With PBEsol, we obtain for RbKPb2I6 in P4/mmm a volume of 48.8 Å³/atom.

Calculations on InGaSSe in P-6m2 with LDA yield a volume of 24.1 Å³/atom.

With r2SCAN, we obtain for cubic Pt in Fm-3m, cubic a volume of 15.3 Å³/atom. In experiments on it, the volume is 15.09 Å³/atom (diffraction).

With bond-order (force field), we obtain for Cd4SeTe3 in P3m1 (-2% biaxial strain in the (0001) plane) a volume of 31.5 Å³/atom.

With PBE+D3(BJ), we obtain for rhombohedral Sb3ScTe6 in R3m, rhombohedral a volume of 30.8 Å³/atom.

With PBEsol, we obtain for rhombohedral ordered Sn1.5Ge1.5N4 in R3, rhombohedral ((0001) in-plane biaxial strain of -2.4%) a volume of 12.5 Å³/atom.

Calculations on CsCl-type MgSc with PBEsol yield a volume of 22.6 Å³/atom.

With r2SCAN, we obtain for rhombohedral Cu2O24P6TeTi3 in R3, rhombohedral ((0001) in-plane biaxial strain of -1.5%) a volume of 12.5 Å³/atom.